r2SCAN meta-GGA gives the sodium gold oxide NaAuO in I4/mmm a calculated Eg^dir of 2.02 eV and a bandgap calculated with spin–orbit coupling (SOC) of 1.49 eV.
r2SCAN+rVV10 gives calcium monotelluride (CaTe) in P6₃/mmc a calculated Eg^dir of 2.32 eV and a bandgap calculated with spin–orbit coupling (SOC) of 1.72 eV. In experiments on CaTe (Fm-3m), the optical gap is 4.1 eV.